Calculated properties

formula, space group, case, theory, remark, ω_max(Γ) [cm^-1], observed
Ge2Si, I-4m2, "+2% biaxial strain in the (001) plane, other dimensions held", Tersoff (force field), without LO-TO splitting, 423, -
CrH2InO4, Pm, -, MACE-MPA-0 (machine-learned potential), without LO-TO splitting, 2272, -
CuLiS, F-43m, -, PBEsol+U, without LO-TO splitting, 376, -
H2LiN, I-4, -, PBE+D3(BJ), without LO-TO splitting, 3424, "highest zone-centre phonon 3324 cm⁻¹ (tetragonal lithium amide, powder, Raman microscopy)"
CdZn3S2Se2, P3m1, -, PET-OMAD-S (machine-learned potential), without LO-TO splitting, 313, -
Ba2BiO6Ta, Pmm2, -, PBEsol, without LO-TO splitting, 775, -
CuAu-ordered copper indium ditelluride, -, -, rev-vdW-DF2, without LO-TO splitting, 171, -
zinc-blende InSb, F-43m, +0.5% uniaxial strain along [111], PBE+D3, without LO-TO splitting, 170, "unstrained InSb (zincblende, F-43m): highest zone-centre phonon 179.6 cm⁻¹ (300 K, polarized micro-Raman)"
In2S3 (diindium trisulfide), R-3m, "(0001)-plane biaxial strain: +1.5%, cell clamped out of plane", LDA, without LO-TO splitting, 283, "unstrained In2S3 (beta, I41/amd): highest zone-centre phonon 368 cm⁻¹ (300 K, Raman)"
WC-type tungsten mononitride, -, +3% (0001) biaxial strain, PBE, without LO-TO splitting, 433, -
Ge3Si, P-3m1, +1% (11-20) biaxial strain, PET-OMAD-S (machine-learned potential), without LO-TO splitting, 381, -
hawleyite (cadmium monosulfide), -, "(001)-plane biaxial strain: -1.5%, cell clamped out of plane", PBE, without LO-TO splitting, 233, "CdS (F-43m): highest zone-centre phonon 246 cm⁻¹ (film, 4.1 nm, 100 K, in situ resonant Raman)"